| Formula | Symmetry | Case | Method | Average volume per atom [Å³ per atom] | experiment |
|---|---|---|---|---|---|
| NaLi3Fe4O8 | No. 2 | - | PBE+U | 10 | - |
| MnFePd3Ni3 | Pmm2 | +0.8% uniaxial strain along [001] | PET-OMat-S (machine-learned potential) | 13 | - |
| Sc2TaNbO8 | No. 82 | - | r2SCAN+rVV10 | 11 | - |
| Cd2ZnS3 | No. 44 | under 1.5 GPa pressure | r2SCAN+D4 | 23 | - |
| Ca2Au2Pb | No. 127 | uniaxial strain ∥ [110]: -1% | MACE-MPA-0 (machine-learned potential) | 26 | unstrained Ca2Au2Pb (P4/mbm): volume = 24.72 Å³/atom (293 K, diffraction) |
| Pb3C2Ge | No. 156 | +0.75% isotropic strain within the (0001) plane | MACE-MPA-0 (machine-learned potential) | 23 | - |
| ordered Ge0.625Si0.375 | No. 156 | uniaxial strain ∥ [11-20]: +1% | PET-OMAD-S (machine-learned potential) | 22 | - |
| rock salt PbTe | No. 225 | - | DFT (PBEsol) | 33 | volume = 33.60 Å³/atom (diffraction) |